Computed values

| Compound | Symmetry | Case | Method | Remark | Result | experimental value |
|---|---|---|---|---|---|---|
| NaLiSb2Se4 | Cm | (0 1 0) surface plane, film thickness 11.5 Å | HSE06@PBE | - | calculated minimum direct band gap 0.915 eV | - |
| w-BN | P63mc | C substituting for N, 1 in 18 | DFT (PBEsol) | - | energy of substitution 4.66 eV | - |
| lithium cuprate | Immm | - | DFT-LDA | - | V/N 9.3 Å3/atom | volume = 9.85 Å³/atom (diffraction) |
| HfTi4N5 | R-3m | Pb substituting for Hf, 1 in 4 | DFT (r2SCAN) | - | a-axis length 3.062 Å; c-axis length 37.52 Å; average distance from the dopant site to its 6 nearest neighbors 2.389 Å; ΔV_atom/V_atom 2.263 % | - |
| hexagonal-diamond Ge | P63/mmc | As substituting for Ge, 1 in 36 | GFN1-xTB (tight binding) | - | calculated energy of the lowest unoccupied state relative to the highest occupied state 0.000 eV | - |
| Sn2Si3C4Ge | R3m | (11-20) surface, 5.1 Å film | MACE-MPA-0 (machine-learned potential) | - | γ_surf 1.08 J/m² | - |
| InAl2Sb3 | P3m1 | (11-20) surface, 8.9 Å film | DFT (PBEsol) | - | γ_surf 0.53 J/m² | - |
| ZnSiN2 | R-3m | (11-20) surface, 5.6 Å film | RPBE | doubtful: it includes the strain energy of another functional's geometry | γ_surf 1.35 J/m² | - |
| Cd5S2SeTe2 | Cm | Cl replacing S (ClS) (site 2 of 2), 1-in-6 replacement | hybrid DFT (HSE06) | doubtful | total spin moment ms of the cell 0.000 Bohr magnetons; largest local magnetic moment (spin contribution) 0.000 Bohr magnetons | - |
| Si2C3 | I-4m2 | neutral C vacancy defect (VC) (site 4 of 4), 50-site supercell, μ_C at the C-rich limit | DFT-LDA | - | ΔEf 3.38 eV | - |
| VMo3 | Cmmm | (0 1 0) surface plane, film thickness 8.8 Å | DFT (PBE) | - | density of states within about 0.2 eV of the Fermi energy 0.851 states/eV per atom | - |
| calcium chloride | Fm-3m | (1 1 1) surface plane, film thickness 3.8 Å | SCAN | doubtful: it includes the strain energy of another functional's geometry | γ_surf 0.24 J/m² | - |
| orthorhombic magnesium germanium nitride | Pna21 | (1 0 0) surface plane, film thickness 5.5 Å | AM05 | - | calculated bandgap energy 1.61 eV | MgGeN2 (Pna21): band gap = 4.28 eV (film, optical transmittance) |
| Hf3ZrN4 | I4/mmm | neutral interstitial C atom (C_{i}), 32-atom supercell, referenced to the pure elements | DFT-LDA | doubtful: it includes the strain energy of another functional's geometry | ΔEf 3.75 eV | - |
| LaNi2Pt3 | Cmmm | - | DFT (PBE) | - | calculated bandgap energy 0.00 eV | - |
| PdTe2 | Pa-3 | - | PET-OMat-S (machine-learned potential) | - | formation enthalpy -0.31 eV atom⁻¹ | PdTe2 (P-3m1): formation enthalpy = -75.75 kJ/mol (298.15 K, solution calorimetry) |
| holmium nitride | Fm-3m | - | DFT (PBE) | doubtful | density of states within about 0.2 eV of the Fermi energy 2.447 states/eV per atom; spin polarization around the Fermi energy -97.52 % | - |
| HfZr2TiO8 | I-42m | - | DFT (PBEsol) | - | mean clamped-ion dielectric constant 5.681; isotropically averaged refractive index n(λ → ∞) 2.384; Δn (ne − no) -0.148 | - |
| β-TaNO | P21/c | (0 1 0) surface plane, film thickness 5.1 Å | HSE06@PBE | - | E_vac − E_CBM 2.32 eV | - |
| L10 MnGa | P4/mmm | (110) surface, 5.7 Å film | DFT (PBE) | - | magnetization M 1.44 μ_B/atom | - |
| In2AlN3 | P3m1 | neutral In vacancy (site 2 of 4), 36-atom cell | PBE+D3 | - | total spin moment ms of the cell 3 Bohr magnetons; largest local magnetic moment (spin contribution) 0.818 Bohr magnetons | - |
| LaRu2P2 | I4/mmm | (101) surface, 7.5 Å film | DFT (PBEsol) | - | mean nearest-neighbour distance 2.447 Å; slab thickness d between the centres of the outermost atoms 6.402 Å; shortest interatomic distance d_min 2.255 Å | - |
| Ge2STe | Cm | (0 1 0) surface plane, film thickness 8.0 Å | PET-OMat-S (machine-learned potential) | - | γ_surf 0.21 J/m² | - |
| niobium disulfide | P-3m1 | nanosheet, 2 layers thick | PBE+D2 | - | WF 5.39 eV | - |